Simulation summary

## UPtAs (P63/mmc)
DFT (r2SCAN) results
ΔHf: -1.01 eV per atom

## HfRh (Pm-3m)
DFT (r2SCAN) results
ΔHf: -0.88 eV per atom
observed: formation enthalpy = -191.6 kJ/mol (experimental value quoted from Topor and Kleppa)

## Lu4Y2Os9Al3 (R-3m)
DFT (r2SCAN) results
ΔHf: -0.45 eV per atom

## chromium orthoniobate (Imma)
hybrid DFT (HSE06) results
ΔHf: -2.57 eV per atom